Crystal; Space group; Functional; Average volume per atom [Å³/atom]; observed
cubic LaAlO3; Pm-3m; PBEsol; 10.8; volume = 11.11 Å³/atom (diffraction)
BiPO4; Cmcm; MACE-MPA-0 (machine-learned potential); 13.8; BiPO4 (P21/m): volume = 13.44 Å³/atom (diffraction)